Computed values

Cu2Zn2O3 (space group P63/mmc) / r2SCAN / formation energy -0.95 eV per atom
YMo₂N₅ (space group Cmcm) / r2SCAN / volume 10.8 Å³ per atom
Fe3Rh (space group Fm-3m), (211) surface / r2SCAN / work function 4.18 eV
CoSc2VN4 (space group Cmcm) / r2SCAN / density 5.22 g/cm³ / energy above competing phases 322 meV/atom / cohesive energy 5.68 eV/atom / states at Fermi level 0.28 per eV per atom
m-Ni₄B₃ / r2SCAN / volume 8.3 Å³ per atom [measured: volume = 8.52 Å³/atom (diffraction)]
La₆O₈(O₂) (space group C2/m) / r2SCAN / computed band gap 4.26 eV
Mn₂Rh₂S₅ (space group P3m1) / r²SCAN+rVV10 / largest atomic moment 4.15 μB / magnetisation 0.00 T / lead of parallel spins over the best other order -136 meV per magnetic atom
MgSe (magnesium selenide) (space group I4/mcm) / a fit to the RPA's screening (on r²SCAN's bands) / inverse range of the screening 1.11 Å⁻¹